* SnPd₂AgAu₂ in P4̄m2: PBEsol volume 19.5 Å³/atom
* AgSr₂ in I4/mmm: r2SCAN volume 37.7 Å³/atom
* Al₂CTe in P4̄m2: mBEEF volume 18.6 Å³/atom
* NaRbCsP in P6₃mc: r2SCAN volume 36.5 Å³/atom
* GaIn₃SbAs₃ in R3m: LC-ωPBE+SOC volume 26.9 Å³/atom
* SrFeIrSe6 in P312: r2SCAN (remark: doubtful) volume 23.9 Å³/atom
* In₂Ba₃O₆ in I4/mmm, +1% strain applied along the [110] axis: r2SCAN volume 17.5 Å³/atom; vs experiment: unstrained In2Ba3O6 (I4/mmm): volume = 17.29 Å³/atom (diffraction)
* TiZr₂HfO₈ in P4̄2m, -0.5% biaxial strain parallel to (100): PET-OMat-S (machine-learned potential) volume 11.0 Å³/atom
* Zr₂CN in Pnnm: HSE06 volume 12.4 Å³/atom
* MgSiO₃ post-perovskite in Cmcm: rigid-ion Morse (force field) volume 8.7 Å³/atom; vs experiment: MgSiO3 (Pbca): volume = 10.39 Å³/atom (diffraction)
* V₂RbCsN₄ in F4̄3m, -1% strain applied along the [110] axis: LDA volume 17.2 Å³/atom
* Al₂PtRu₂Ti in Cmmm: PBEsol volume 13.8 Å³/atom
* 1T-PdSe₂: LDA volume 18.7 Å³/atom; vs experiment: PdSe2 (Pbca): volume = 21.20 Å³/atom (diffraction)
* YScAg4 in C2/m: r²SCAN+SOC volume 19.9 Å³/atom
* Hf₂CAs in P6₃/mmc: HISS volume 15.7 Å³/atom
* Cr5MoSi2 in P-4m2: PBEsol volume 11.7 Å³/atom